In2AlPSb2 in I-4m2
functional: DFT-LDA
volume: 28.8 Å³/atom

As2Ba2OPb2 in I4/mmm
functional: r²SCAN
volume: 29.3 Å³/atom

AsBiCa2Cu2 in P-6m2
functional: DFT-LDA
volume: 20.9 Å³/atom

B2 NiMn in Pm-3m, +1.6% uniaxial strain along [110]
functional: MEAM (force field)
volume: 11.6 Å³/atom
experiment: unstrained NiMn (Pm-3m): volume 13.23 Å³/atom (diffraction)

InNi3Sn2 in P6/mmm
functional: SevenNet-l3i5 (machine-learned potential)
volume: 17.6 Å³/atom

AsHfP in P4/nmm
functional: PET-OMat-S (machine-learned potential)
volume: 17.5 Å³/atom

Al2InP2Sb in P3m1, (0001) plane strained biaxially by +2.4%
functional: PET-OMAD-S (machine-learned potential)
volume: 25.2 Å³/atom

In2PSb in R3m, external pressure of 1.5 GPa
functional: DFT-LDA
volume: 28.3 Å³/atom

CsSiS3 in P-1, +0.75% uniaxial strain along [100]
functional: GGA-PBEsol
volume: 27.5 Å³/atom

Ga2NSb in Pmc21, external pressure of 4 GPa
functional: r²SCAN
volume: 18.0 Å³/atom

Ba2AlGa3Te8 in P-42m
functional: GGA-PBEsol
volume: 33.7 Å³/atom

Al3Pt2Y in P6/mmm
functional: vdW-DF3-opt2
volume: 17.4 Å³/atom

AsBa2 in I4/mmm, (100) plane strained biaxially by -1.5%
functional: MACE-MPA-0 (machine-learned potential)
volume: 38.1 Å³/atom
experiment: unstrained AsBa2 (I4/mmm): volume 38.07 Å³/atom (diffraction)

SO2 in Aea2
functional: HSE06+D3
remark: doubtful: two programs disagree under rVV10
volume: 19.0 Å³/atom
experiment: volume 18.45 Å³/atom (143 K, diffraction)

Cu2LaO4Sc in P-3m1
functional: r²SCAN
volume: 15.5 Å³/atom

ZnMoO4 in P2/c, +1.5% uniaxial strain along [001]
functional: HSE
volume: 11.0 Å³/atom
experiment: unstrained ZnMoO4 (P-1): volume 14.27 Å³/atom (diffraction)